Sc2ZnN (space group Cmcm) / the RPA on the volume (on r2SCAN's orbitals) / equilibrium volume V_0 within the random phase approximation (RPA): 15.10 Å³ per atom
cobalt monoboride (CoB) (space group Pnma) / the RPA on the volume (on r2SCAN's orbitals) / equilibrium volume V_0 within the random phase approximation (RPA): 7.79 Å³ per atom; vs lab value: volume = 7.86 Å³/atom (diffraction)
Y₂Zn₁₇ (space group R-3m) / the RPA on the volume (on r2SCAN's orbitals) / equilibrium volume V_0 within the random phase approximation (RPA): 15.81 Å³ per atom; vs lab value: volume = 16.07 Å³/atom (diffraction)
NaTl-type LiZn (space group Fd-3m) / the RPA on the volume (on r2SCAN's orbitals) / equilibrium volume V_0 within the random phase approximation (RPA): 14.53 Å³ per atom; vs lab value: volume = 15.14 Å³/atom (diffraction)